* AlB2-type scandium diboride (P6/mmm), uniaxially strained by -1.5% along [0001]: rVV10 V/N 10.0 A^3/atom [lab value: unstrained ScB2 (P6/mmm): volume 10.08 Å³/atom (diffraction)]
* hcp silver (P6_3/mmc): PBEsol (remark: without LO-TO splitting) ω_max(Γ) 173 1/cm
* GaAs (gallium arsenide), (110) plane strained biaxially by +1%: r2SCAN energy relative to the unstrained structure 2.144 meV atom⁻¹, avg. in-plane stress (+ = tension) 1.592 GPa
* delafossite ScCuO2 (R-3m): mBJ calculated bandgap 2.33 eV [lab value: optical gap 3.88 eV (3-layer polytype, powder, UV-vis absorption spectra)]
* CsRb2ReO4 (I-4), (001) plane strained biaxially by +1.6%: HSE06 V/N 22.8 A^3/atom
* Sc2TiInO (P4/mmm): r2SCAN calculated bandgap 0.00 eV
* Ga2TeS (R3m): LDA calculated bandgap 0.58 eV
* Ba2PtH4 (I4/mmm), lattice fixed to that of Sr2PtH4: mBEEF calculated bandgap 2.04 eV
* 15R-silicon carbide (R3m), +1.6% strain along [11-20], no Poisson relaxation: non-SCC DFTB (tight binding) energy relative to the unstrained structure 3.642 meV atom⁻¹, applied uniaxial stress (σ > 0 for tension) 6.671 GPa
* YAuSn (P6_3mc): optB86b-vdW density of states N(E) averaged over approximately EF ± 0.2 eV 0.193 states/eV per atom
* ScS2 (C2/m): r2SCAN direction-averaged optical dielectric constant 8.009, directionally averaged long-wavelength refractive index 2.830
* Zn3LaAl8 (P3m1): r2SCAN ΔHf 0.04 eV/atom
* Si2GeSn (P3m1), under biaxial strain of -3% in the (10-10) plane, other dimensions fixed: GFN1-xTB (tight binding) energy relative to the unstrained structure 25.66 meV atom⁻¹, avg. in-plane stress (+ = tension) -5.900 GPa
* fluorite-type barium fluoride, initially fluorite-type: PET-MAD-S 1.6 (machine-learned potential) ΔHf -4.23 eV/atom [lab value: formation enthalpy -1209 kJ/mol (fluorite)]
* L12 ScIr3 (Pm-3m): PBEsol C44 187.1 GPa, Poisson's ratio νH in the Hill approximation 0.295, longitudinal sound velocity vl (polycrystalline) 5.069 km/s, transverse acoustic velocity vT in polycrystalline form 2.731 km/s, elastic-constant Debye temperature TD 369.6 K
* GdMnFeSi2 (I-4m2): PBEsol+SOC calculated bandgap 0.00 eV
* In3GaP2Sb2 (C2), (100) plane strained biaxially by +2%: HSE06 calculated bandgap 0.61 eV
* Nb3W2 (I4/mmm): PET-OMat-S (machine-learned potential) V/N 17.3 A^3/atom
* SrMg2PtGa (I4mm): LDA (remark: doubtful: it includes the strain energy of another functional's geometry) ΔHf -0.56 eV/atom
* Ti4NiAl (I422): r2SCAN density of states N(E) averaged over approximately EF ± 0.2 eV 1.343 states/eV per atom, directionally averaged bare plasma frequency 2.407 eV, bare in-plane plasma frequency ωp,ab 1.913 eV, intraband plasma frequency ωp (E ∥ c) 3.171 eV, ⟨ρλ⟩ (orientational average) 15.10 10⁻¹⁶ Ω m², ρλ perpendicular to the c-axis 20.56 10⁻¹⁶ Ω m²
* In2GeBr2I2 (C2/m): r2SCAN (remark: doubtful: it relaxed to a cell whose proportions differ from the given one's by over 8%) lowest zone-centre optic mode frequency (negative when imaginary) -87.83 1/cm, direction-averaged optical dielectric constant 6.980, directionally averaged long-wavelength refractive index 2.642
* ZrFe5 (F-43m), P = 5 GPa: HSE06 calculated bandgap 0.00 eV
* TaTi2InB (P4/mmm): r2SCAN crystallographic density Dx 8.206 g/cm^3, mean distance to the closest neighbouring atom 2.342 Å, cell length a 4.314 Å, length of lattice vector c 4.374 Å, mean bond length between the Ta site and its 2 nearest neighbours 2.187 Å
* Ge2MoSiO6 (R3): LDA density of states N(E) averaged over approximately EF ± 0.4 eV 0.347 states/eV per atom, spin polarization near the Fermi level 82.38 %, largest atomic spin magnetic moment 1.520 μB
* Sr2IrZnC (P4/mmm): PBEsol lowest zone-centre optic mode frequency (negative when imaginary) 13.92 1/cm
* HgZnTe2 (P-4m2), under biaxial strain of +3% in the (001) plane, other dimensions fixed: GW (G₀W₀@r2SCAN) calculated smallest valence-to-conduction band gap at the same k-point 0.592 eV
* stannite Cu2ZnGeSe4 (I-42m), -3.6% uniaxial strain along [100], other dimensions held: PBEsol0 calculated smallest valence-to-conduction band gap at the same k-point 1.636 eV, energy relative to the unstrained structure 8.781 meV atom⁻¹, applied uniaxial stress (σ > 0 for tension) -3.739 GPa [lab value: unstrained Cu2ZnGeSe4 (I-4): band gap 1.38 eV (powder, diffuse reflectance)]
* LaInTe2 (R3m), +2% uniaxial strain along [11-20]: r2SCAN (remark: without LO-TO splitting) ω_max(Γ) 130 1/cm
* BaCaSn3O8 (Cm): MACE-MPA-0+D3(BJ) (machine-learned potential) ΔHf -2.33 eV/atom
* In4Al3P6Sb (Cm): PET-OMAD-S (machine-learned potential) elastic-constant Debye temperature TD 315.8 K
* Ni4Mn3Cu (Fmm2): PBEsol (remark: doubtful: the cell and its end members may not have kept one structure) mixing energy relative to NiCu and NiMn in the Pmmn structure -4.902 meV atom⁻¹
* CoPt3 (C2/m), under biaxial strain of +3.6% in the (001) plane, other dimensions fixed: HSE06 magnetic moment 0.87 μB/atom [lab value: unstrained Co0.25Pt0.75 (Pm-3m): saturation moment per atom 0.61 μB]